crystal & symmetry & case & measured & theory & remark & result \\
\hline
PtSnS2Se2 & Pm & at 6 GPa & - & HSE06+D3(BJ) & - & calculated smallest direct gap 0.515 eV \\
Ti4GaSn & P-6m2 & - & - & HSE03 & - & calculated band gap 0.00 eV \\
Sn7Sb & I-42m & - & - & r²SCAN & - & formation energy 0.12 eV/atom \\
orthorhombic Zn$_{4}$SeTe$_{3}$ & Cmmm & - & - & PBEsol & - & density of states within about 0.2 eV of the Fermi level 0.435 states/eV per atom; shear modulus (Hill average) 24.53 GPa; Young's modulus (Hill average) 65.68 GPa; Poisson's ratio (Hill average) 0.339; longitudinal speed of sound in a polycrystal 3.802 km/s; transverse speed of sound in a polycrystal 1.878 km/s \\
monoclinic CdBiSbF$_{8}$ & Cm & - & - & r2SCAN+D3(BJ) & - & mean electron effective mass 1.14 m_e \\
trigonal indium gallium nitride (InGaN$_{2}$) & P3m1 & at 3 GPa & In0.5Ga0.5N (alloy, wurtzite, P63mc): band gap = 1.75 eV (film, 295 K, optical absorption) & B1WC & - & calculated band gap 1.54 eV \\
MoPt2Al & P4/mmm & - & - & r²SCAN & - & density 14.47 g/cm³; mean distance to the nearest neighbour 2.688 Å; lattice constant a 2.772 Å; lattice constant c 7.661 Å; mean distance from the Pt site to its 12 nearest neighbours 2.752 Å \\
tetragonal MgAg$_{2}$SiSe$_{4}$ & I$\bar{4}$ & at the lattice parameters of MgAg$_{2}$SiS$_{4}$ & - & HISS & - & calculated smallest direct gap 3.236 eV \\
Cs2TlInO4 & P2/m & - & - & PBEsol & - & formation energy -1.25 eV/atom \\
monoclinic palladium indium fluoride (Pd$_{2}$InF$_{8}$) & C2/m & - & - & HSE06 & - & lowest optical phonon at the zone centre (negative if imaginary) 62.01 cm⁻¹ \\
cubic cesium lithium bismuth chloride (Cs$_{2}$LiBiCl$_{6}$) & Fm$\bar{3}$m & - & - & B1WC & - & calculated smallest direct gap 4.978 eV \\
Ta4WRe & P4/mmm & - & - & r²SCAN & - & lowest optical phonon at the zone centre (negative if imaginary) 73.15 cm⁻¹ \\
hexagonal cadmium molybdenum nitride (CdMoN$_{2}$) & P6$_{3}$mc & - & - & PET-OMat-S (machine-learned potential) & - & formation energy -0.11 eV/atom \\
monoclinic lanthanum niobium oxide (LaNbO$_{4}$) & P2/c & - & LaNbO4 (C2/c): static permittivity = 20 (ceramic, at microwave frequency) & r2SCAN+D3(BJ)-ATM & - & static dielectric constant 17.4 \\
tetragonal cadmium magnesium oxide (CdMg$_{3}$O$_{4}$) & P$\bar{4}$m2 & - & - & r²SCAN & without LO-TO splitting & highest zone-center phonon frequency 636 cm-1 \\
monoclinic tin sulfide (Sn$_{2}$S$_{3}$) & C2/m & - & - & HSE06 & - & density of states within about 0.4 eV of the Fermi level 0.334 states/eV per atom \\